DFT results

formula; space group; system; expt.; theory; remark; result
Mg₃PdAl₃Ge₂; P6̄2m, #189; -; -; DFT (r2SCAN); -; atomic volume 17.5 Å^3/atom
Hf2Sn; P63/mmc; -; -; HISS; without LO-TO splitting; highest optical phonon frequency at Γ 187 1/cm
ZrAlSe; P4/nmm, #129; -; -; HISS; without LO-TO splitting; highest optical phonon frequency at Γ 389 1/cm
NaCl-type gallium telluride; -; -; GaTe (C2/m): highest zone-centre phonon 284 cm⁻¹ (Raman scattering); DFT-LDA; without LO-TO splitting; highest optical phonon frequency at Γ 96 1/cm
ordered PtSe₁.₂Te₀.₈; P3m1, #156; under uniaxial strain of +1.5% in the [112̄0] direction; -; HSE06+D3(BJ); -; "electronic density of states near the Fermi level (within about 0.4 eV) 0.240 states/eV per atom; E_strain 2.026 meV/atom; uniaxial stress (tension positive) 2.167 GPa"
SnPbF₂Br₂; Pm, #6; -; -; r2SCAN+rVV10; -; "highest phonon frequency at q = 0 for the cell used in the calculation 345.7 1/cm; enthalpy of mixing ΔH_mix from the P21/m end members SnFBr and PbFBr 0.147 meV/atom"
TaGaOCl₄; C2, #5; -; -; vdW-DF2; -; effective mass of electrons 1.20 m_0
Ga₃AsBi₂; I4̄m2, #119; -; -; HISS; -; calculated Eg 0.00 eV